Fe(OH)2Cl·H2O (P1) by r2SCAN+rVV10 -> net magnetization 0.00 μB/atom
Rb₂PdI₄ (I4/mmm, No. 139) by DFT-r2SCAN -> calculated direct band gap 1.39 eV
NaCu₄O(PO₄)₂Cl (P2₁/c, No. 14) by r2SCAN+rVV10 -> enthalpy of formation -1.65 eV per atom
rhombohedral potassium iodate by DFT-HSE06 -> calculated band gap Eg 3.63 eV; vs expt.: KIO3 (P1): optical gap = 4.02 eV (single crystal, 298 K, optical absorption edge)
colquiriite-type LiCaFeF₆ by DFT-r2SCAN -> crystallographic density Dx 3.25 g/cm^3, decomposition energy ΔEd (compound minus competing phases) -8 meV per atom, cohesive energy per atom 4.80 eV per atom
Ti₂Nb₃Rh₃C (P6₃/mcm, No. 193) by DFT-r2SCAN -> enthalpy of formation -0.56 eV per atom
WMnB₂ (I4₁md, No. 109) by DFT-r2SCAN -> crystallographic density Dx 11.39 g/cm^3, cohesive energy per atom 6.31 eV per atom, total DOS at the Fermi energy 0.322 per eV per atom
Ba2Mg(BO3)2 (R-3m) by DFT-r2SCAN -> calculated direct band gap 5.62 eV
YbIr2Si2 (I4/mmm) by DFT-r2SCAN -> enthalpy of formation -1.11 eV per atom
Hg₃Te₂I₂ (Pmma, No. 51) by r2SCAN+rVV10 -> cell volume per atom 34.3 Å³/atom; vs expt.: Hg3Te2I2 (C2/c): volume = 34.77 Å³/atom (diffraction)
aluminum trifluoride (Cmmm, No. 65) by DFT-r2SCAN -> enthalpy of formation -3.82 eV per atom; vs expt.: AlF3 (hexagonal, R-3c): formation enthalpy = -1510.4 kJ/mol (298 K)
Cu₂PNS₂ (Cmc2₁, No. 36) by DFT-r2SCAN -> crystallographic density Dx 4.60 g/cm^3, decomposition energy ΔEd (compound minus competing phases) 153 meV per atom, cohesive energy per atom 3.85 eV per atom
LaCo₂Se₂ (I4/mmm, No. 139) by DFT-r2SCAN -> cell volume per atom 17.9 Å³/atom
Ta2B (Cmcm) by DFT-PBE -> net magnetization 0.00 μB/atom
Mn5O8(OH)2 (Cm) by r2SCAN+U -> enthalpy of formation -1.76 eV per atom
lead diiodide (Cm, No. 8) by DFT-PBE -> crystallographic density Dx 5.18 g/cm^3, decomposition energy ΔEd (compound minus competing phases) 73 meV per atom, cohesive energy per atom 2.46 eV per atom; vs expt.: PbI2 (P-3m1): cohesive energy = 2.02 eV per atom (heats of formation); PbI2 (hexagonal (brucite type), P-3m1): density = 6.16 g/cm³
trisodium hexafluorochromate (R3̄, No. 148) by r2SCAN+U -> net magnetization 0.30 μB/atom
KH₂F₂(BF₄) (C2, No. 5) by DFT-PBE -> calculated direct band gap 7.49 eV
C₆S₈ (P1̄, No. 2) by r2SCAN+D4 -> net magnetization 0.00 μB/atom
Tl4Ba3O5 (R-3m) by DFT-HSE06 -> calculated band gap Eg 2.54 eV
RbTlCa₂F₆ (Fm3̄m, No. 225) by r2SCAN0 -> calculated band gap Eg 7.73 eV
LuBiCl₆ (P2₁/m, No. 11) by DFT-HSE06 -> calculated direct band gap 4.65 eV
SrAg₄As₂ (R3̄m, No. 166) by DFT-PBE -> crystallographic density Dx 7.41 g/cm^3, decomposition energy ΔEd (compound minus competing phases) 22 meV per atom, cohesive energy per atom 2.84 eV per atom, total DOS at the Fermi energy 0.101 per eV per atom
MgTiTeO₆ (P4₂nm, No. 102) by DFT-HSE06 -> calculated band gap Eg 3.60 eV